Calculated properties

We ran PBE on monoclinic BaBiO3 (C2/m) and found that its volume is 17 Å3/atom. Measurements on it find a volume of 16.42 Å³/atom (diffraction).
When In3Al2GaSb6 (C2) is calculated with PBEsol, the volume is 32 Å3/atom.
We ran PBEsol on CdO (F-43m) and found that its volume is 16 Å3/atom. Experiment gives CdO (Fm-3m) a volume of 12.95 Å³/atom (diffraction).
When Al2B3As5 (Cm) is calculated with PBEsol, the volume is 17 Å3/atom.
When beta-Nb3Br8 is calculated with PBE+D3(BJ), the volume is 25 Å3/atom. In the lab, Nb3Br8 (R-3m) shows a volume of 25.64 Å³/atom (diffraction).
When ordered CdS0.25Se0.75 (Pmm2) is calculated with Stillinger-Weber (force field), the volume is 27 Å3/atom.
When NiRuSi4 (P4/mmm) is calculated with PBEsol, the volume is 14 Å3/atom.
When AgCuS (Cmcm) is calculated with r2SCAN, the volume is 18 Å3/atom. When it is measured, the volume is 18.00 Å³/atom (diffraction).
We ran PET-OMat-S+D3(BJ) (machine-learned potential) on ordered CsCaBr2.5Cl0.5 (I4/mmm) and found that its volume is 36 Å3/atom.
We ran vdW-DF-C09 on Ni3In2Bi2 (C2/m) and found that its volume is 19 Å3/atom.
We ran r2SCAN+D3(BJ) on ordered InTe0.5Se0.5 (Cm) and found that its volume is 33 Å3/atom.
We ran PBEsol on ReTe2 (Pa-3) and found that its volume is 23 Å3/atom.